First-principles data

r2SCAN run on Sn6Mg5Y4 [No. 36] finished: volume = 26.3 Å³ per atom
r2SCAN run on Rh6Cr5As [No. 71] finished: volume = 13.7 Å³ per atom
r2SCAN+U run on WCo2Sr3O9 [No. 12] finished: volume = 12.1 Å³ per atom
r2SCAN run on Ba3Mg7Al2 [R-3m] finished: volume = 30.0 Å³ per atom
r2SCAN run on NaDy(SO4)2·H2O [No. 152] finished: volume = 11.4 Å³ per atom
r2SCAN+rVV10 run on Zn2SrSb2 [No. 164] finished: volume = 26.8 Å³ per atom; vs observed: volume = 27.06 Å³/atom (diffraction)
r2SCAN+rVV10 run on Cs4Cl3F [Cmmm] finished: volume = 37.5 Å³ per atom
r2SCAN run on Mg4AgAu [C2/m] finished: volume = 19.0 Å³ per atom
r2SCAN+U run on UTl3I7 [No. 1] finished: volume = 47.9 Å³ per atom
r2SCAN run on BiAuAg [No. 129] finished: volume = 22.1 Å³ per atom
r2SCAN run on smithite (AgAsS2) [C2/c] finished: volume = 21.5 Å³ per atom; vs observed: volume = 20.81 Å³/atom (diffraction)
r2SCAN+rVV10 run on Cd2AgNaCl6 [No. 15] finished: volume = 25.8 Å³ per atom
r2SCAN+rVV10 run on LaTlSe2 [No. 194] finished: volume = 31.8 Å³ per atom
r2SCAN run on Zn2Pt2Mg [No. 127] finished: volume = 15.3 Å³ per atom
r2SCAN run on Al3CuNb2 [No. 194] finished: volume = 15.1 Å³ per atom
r2SCAN run on GaPtPdMn [No. 119] finished: volume = 14.7 Å³ per atom
r2SCAN run on La21Fe8C12Bi7 [No. 225] finished: volume = 24.0 Å³ per atom; vs observed: volume = 23.34 Å³/atom (293 K, diffraction)
r2SCAN run on In3Bi2O8 [No. 12] finished: volume = 14.6 Å³ per atom
r2SCAN run on Yb4Ra3O9 [No. 155] finished: volume = 16.8 Å³ per atom
r2SCAN run on SbO(PO4) [P212121] finished: volume = 13.3 Å³ per atom; vs observed: SbO(PO4) (C2/c): volume = 12.35 Å³/atom (diffraction)
r2SCAN run on Al3Ga8Zn2 [No. 65] finished: volume = 18.1 Å³ per atom
r2SCAN run on CuPdNi2 [No. 123] finished: volume = 11.9 Å³ per atom
r2SCAN+U run on NpLiNa2Br6 [No. 146] finished: volume = 30.4 Å³ per atom
r2SCAN run on AgY2Si3 [No. 69] finished: volume = 19.9 Å³ per atom